Calculated properties

r2SCAN run on (0001) ThNi5 surface (space group P6/mmm) finished: surface energy σ = 2.16 J/m^2
r2SCAN+D4 run on rhombohedral Sb2Te3 (space group R-3m) finished: modulus of elasticity in shear = 19 GPa, E = 46 GPa [experiment: shear modulus = 18 GPa (polycrystal, 300 K, resonant ultrasound), Young's modulus = 45 GPa (polycrystal, 300 K, resonant ultrasound)]
r2SCAN run on Mo5As4 (space group I4/m) finished: volume per atom = 16.9 Å³ per atom
r2SCAN run on Ca2GaSbS5 (space group Pnma) finished: r2SCAN high-frequency relative permittivity = 6.52